At the HLE16 level, chalcopyrite AgAlTe2 shows a calculated band gap of 1.9 eV. Experiment gives it a band gap of 2.2 eV (chalcopyrite). At the r2SCAN+rVV10 level, Pb3Bi2Te6 (R-3m, #166) shows a ΔE_f of -0.4 eV/atom. According to SevenNet-0 (machine-learned potential), Sc6SiGeC2 (Fm-3m, #225) (+0.8% biaxial strain in the (001) plane) has a volume of 17 Å3/atom. According to DFT (PBEsol), HfTi2B6 (P6/mmm, #191) (on the lattice of HfZr2B6) has a phonon-limited basal-plane resistivity at 300 K of 8.899 uOhm cm, a ρ_c (phonon-limited, 300 K) of 10.89 uOhm cm, an electron-phonon coupling constant λ of 0.129 and an electron MFP at 300 K of 27.00 nm. At the SG4 level, TlGa4AlP6 (P3m1) shows a hole effective mass (harmonic mean over directions) of 0.254 m_0. According to hybrid DFT (HSE06), MgZn3Se3Te (P3m1, #156) has a calculated band gap of 1.6 eV. According to r2SCAN+D3(BJ), In2Te5(I) (Cc, #9) has a volume of 35 Å3/atom. Experimentally, In2Te5 (C2/c) has a volume of 35.19 Å³/atom (diffraction). At the r2SCAN+D3(BJ)-ATM level, NaBi2TaO6 (R3, #146) (+3% biaxial strain in the (10-10) plane) shows an average high-frequency dielectric constant of 4.842 and a mean long-wavelength refractive index of 2.200. At the DFT (r2SCAN) level, Ag2AlAsS4 (P1, #1) shows a hole effective mass (harmonic mean over directions) of 1.011 m_0. According to DFT (PBEsol), Ba2Pb3SnS6 (C2, #5) has a CBM effective mass of 0.20 m_0. According to r2SCAN+D3(BJ), rock-salt TiN (Fm-3m) (+0.5% biaxial strain in the (001) plane) has a ρ_0λ within the basal plane of 6.051 10⁻¹⁶ Ω m², a c-axis resistivity–mean free path product of 5.971 10⁻¹⁶ Ω m², a ΔE vs. the undeformed cell of 1.097 meV/atom and a mean in-plane stress (negative in compression) of 3.592 GPa. According to DFT (PBEsol), In3Ga3AlSb7 (R3m, #160) has a bulk modulus of 47 GPa. At the M06-SX level, RbHS (Cmcm, #63) (at 3 GPa) shows a calculated band gap of 4.6 eV. At the r2SCAN+rVV10 level, AlRhPdZn (F-43m, #216) shows a ΔE_f of -0.8 eV/atom. At the DFT (PBEsol) level, MgScRh (I4mm, #107) shows a C44 of 56.42 GPa, a ρ_0λ averaged over transport directions of 50.55 10⁻¹⁶ Ω m², an isotropic Poisson ratio (VRH) of 0.280, a longitudinal sound velocity v_l (polycrystalline) of 4.974 km s⁻¹, a polycrystalline transverse sound velocity of 2.752 km s⁻¹ and a θ_D^el of 347.7 K. According to MS-B86bl, ordered Sc0.5In0.5N (P3m1, #156) has a calculated min. direct gap of 1.401 eV. At the SevenNet-0 (machine-learned potential) level, CaLaNiCu (Amm2, #38) shows a volume of 23 Å3/atom. At the hybrid DFT (HSE06) level, CdPt5As (P4/mmm, #123) shows a volume of 16 Å3/atom. At the DFT (r2SCAN) level, La2PdCuAl4 (Amm2, #38) shows a volume of 21 Å3/atom. At the DFT (PBEsol) level, RbBeSb (P-6m2, #187) shows a ΔE_f of -0.2 eV/atom. According to hybrid DFT (HSE06), YCu2GeP (I4mm, #107) has a DOS near E_F (about ±0.2 eV) of 0.362 states/eV per atom. According to DFT (PBEsol), Cs2OsO2F4 (C2/m, #12) (remark: doubtful) has a CBM effective mass of 3.77 m_0. At the hybrid DFT (HSE06) level, KLiO (Cmce, #64) (+1.5% shear strain between [100] and [010]) shows a calculated band gap of 4.1 eV. According to hybrid DFT (HSE06), In2Ga2PAs3 (P3m1, #156) has a ΔE_f of -0.4 eV/atom.